Simulation summary

hexagonal WSi2 (space group P6222), -0.5% uniaxial strain along [1-100]
functional: sX-LDA
theoretical smallest direct gap: 0.943 eV

arsenopyrite-type RuSSb
functional: hybrid DFT (HSE06)
theoretical smallest direct gap: 1.726 eV

Mg2N2Ni (space group C2/m, no. 12), +3% (001) biaxial strain
functional: M06-SX
remark: doubtful
theoretical smallest direct gap: 1.307 eV

LiSi2As3 (space group Imm2)
functional: hybrid DFT (HSE06)
theoretical smallest direct gap: 0.682 eV
shear modulus (Hill average): 32.32 GPa
Young's modulus (Hill average): 81.78 GPa
Poisson's ratio (Hill average): 0.265
longitudinal speed of sound in a polycrystal: 5.216 km/s
transverse speed of sound in a polycrystal: 2.949 km/s

AgCuAl2O4 (space group P-6m2), +0.5% biaxial strain in the (0001) plane
functional: hybrid DFT (HSE06)
theoretical smallest direct gap: 3.589 eV

ordered Mg0.25Zn0.75Se0.75Te0.25 (space group Pmm2, no. 25), at the lattice parameters of CdZn3Se3Te
functional: HISS
theoretical smallest direct gap: 2.519 eV

ordered Mg0.5Cd0.5Te (space group R3m, no. 160)
functional: BEEF-vdW
theoretical smallest direct gap: 1.227 eV

Al6Si5 (space group R-3c), on the lattice of Al6Ge5
functional: evGW0@r2SCAN
theoretical smallest direct gap: 1.073 eV

Ag3PS4 (space group I-42m, no. 121)
functional: hybrid DFT (HSE06)
theoretical smallest direct gap: 2.490 eV
experiment: Ag3PS4 (Pmn21): band gap 2.43 eV (powder, diffuse reflectance)

PtS (space group P42/m, no. 84), +1.5% (001) biaxial strain
functional: HISS+SOC
theoretical smallest direct gap: 1.814 eV
energy relative to the unstrained cell: 6.573 meV/atom
mean in-plane stress, positive in tension: 4.070 GPa
experiment: unstrained PtS (P42/mmc): optical gap 0.8 eV (298 K)

α-GeTe (space group R3m), -2.4% biaxial strain in the (10-10) plane
functional: r2SCAN0
theoretical smallest direct gap: 1.661 eV

w-BN (space group P63mc), +2.25% shear strain between [1-100] and [11-20]
functional: DFT (r2SCAN)
theoretical smallest direct gap: 8.781 eV
experiment: BN (hexagonal (layered), P63/mmc): smallest direct gap 6.42 eV (film, 300 K, photocurrent excitation spectroscopy)

AlB2N3 (space group P3m1), -1% biaxial strain in the (11-20) plane
functional: hybrid DFT (HSE06)
theoretical smallest direct gap: 5.812 eV

alpha-SSn (space group Pnma, no. 62), +2.4% (010) biaxial strain
functional: ωB97X
theoretical smallest direct gap: 6.095 eV
experiment: unstrained SSn (alpha-SSn, orthorhombic Pnma): smallest direct gap 1.3 eV (single crystal, 300 K, spectroscopic ellipsometry)

ordered Cs0.5Rb0.5Al0.5In0.5O2 (space group P2/m, no. 10)
functional: DFT-PBEsol
theoretical smallest direct gap: 2.580 eV

ordered In0.25Ga0.25Al0.5N (space group C2/m, no. 12)
functional: hybrid DFT (HSE06)
theoretical smallest direct gap: 3.569 eV